DFT results

| Formula | Symmetry | Case | lab value | Method | Remark | net magnetization [μ_B/atom] |
|---|---|---|---|---|---|---|
| CoAg | No. 166 | under uniaxial strain of +2.25% in the [0001] direction | - | DFT (PBEsol) | - | 0.8 |
| double perovskite Ca<sub>2</sub>FeReO<sub>6</sub> | - | - | saturation moment per atom = 0.312 μB (polycrystal, 4 K, extraction magnetometry at 30 T) | PBE+U | - | 0.3 |
| CsFeZrF7 | Cmcm | - | - | r2SCAN meta-GGA | - | 0.4 |
| Mo<sub>4</sub>GaSe<sub>8</sub> | No. 216 | - | - | DFT (PBEsol) | doubtful: the smearing may have much effect on the result | 0.1 |
| LuMnHg<sub>2</sub> | No. 123 | -2% (100) biaxial strain | - | DFT (PBEsol) | - | 0.0 |
| monoclinic Co2NiPO7 | #8 | - | - | PBE+U | - | 0.0 |
| CaCu5-type LaCo<sub>5</sub> | - | under uniaxial strain of +1% in the [1-100] direction | unstrained LaCo5 (P6/mmm): net moment = 1.41 μB/atom (at 4.2 K, by magnetisation measurements) | DFT (PBEsol) | - | 1.1 |
| CoCu<sub>2</sub> | No. 225 | - | - | DFT (PBEsol) | - | 0.5 |
| NaV<sub>3</sub>NbO<sub>9</sub> | No. 31 | - | - | r2SCAN meta-GGA | - | 0.2 |
| MnFe<sub>2</sub> | No. 12 | under uniaxial strain of -0.75% in the [100] direction | - | vdW-DF-cx | doubtful | 0.0 |
| MnRhNiSn | No. 216 | +1% (111) biaxial strain | unstrained MnRhNiSn (L2_1 Heusler, Fm-3m): saturation moment per atom = 1.01 μB | DFT (PBEsol) | - | 1.1 |
| CdMnTe<sub>2</sub> | No. 123 | same cell size and shape as CdZnTe<sub>2</sub> | - | DFT (PBEsol) | - | 1.2 |
| CrFeHgZn | P4mm | at 8 GPa | - | LAK | not the ground state | 1.5 |
| Co7Fe3 | P3m1 | - | - | DFT (PBE) | - | 1.8 |
| Eu<sub>2</sub>SnP<sub>2</sub> | No. 72 | - | - | PBE+U | - | 2.8 |
| MnTe | No. 194 | applied [0001]–[11-20] shear of +3.38% | - | rSCAN | - | 0.0 |
| Ti4CrAlN2 | P-6m2 | +1% uniaxial strain along [0001], other dimensions held | - | r2SCAN meta-GGA | - | 0.4 |
| NdS | Fm-3m | -1.2% uniaxial strain along [001] | - | DFT (PBEsol) | - | 1.9 |
| AgCuMn<sub>2</sub>As<sub>2</sub> | No. 6 | under uniaxial strain of -0.75% in the [100] direction | - | DFT-LDA | - | 0.0 |
| LaCr4Cu3O12 | Immm | - | - | PBE+U | - | 0.0 |
| L10 NiFe | - | +3% (100) biaxial strain | unstrained Fe0.5Ni0.5 (alloy, Fm-3m): saturation moment per atom = 1.69 μB (experimental value quoted from Swartzendruber et al.) | WC | - | 1.6 |
| Ca<sub>2</sub>Tl<sub>3</sub>VO<sub>6</sub> | No. 70 | - | - | PBE+U | - | 0.0 |
| Sr2RuTaO6 | P4/mmm | -0.8% biaxial strain in the (001) plane | - | DFT (PBEsol) | - | 0.1 |
| KNaFeF<sub>4</sub> | No. 107 | under 12 GPa pressure | - | PBE0 | - | 0.0 |
| infinite-layer SrFeO2 | P4/mmm | spins ferromagnetic | - | PBE+U | - | 1.0 |
| Co3Au3Sn2 | R3m | - | - | optB88-vdW | - | 0.5 |
| beta-MnB | - | - | saturation moment per atom = 0.96 μB | DFT (PBEsol) | - | 0.9 |
| Co<sub>2</sub>Pt<sub>2</sub>PdNi | No. 12 | +1% (001) biaxial strain | - | DFT (PBE) | - | 0.9 |
| CuV<sub>2</sub>O<sub>6</sub> | No. 2 | +0.75% (010) biaxial strain | - | DFT (PBE) | - | 0.1 |
| LiNbO3-type MnSnO<sub>3</sub> | - | - | - | WC | - | 0.0 |
| Ba3Sr2Mn5O14 | P-3m1 | - | - | PBE+U | - | 0.7 |
| CdFeTe<sub>2</sub> | No. 115 | (001) in-plane biaxial strain of +3%, no out-of-plane cell relaxation | - | DFT (PBEsol) | - | 0.0 |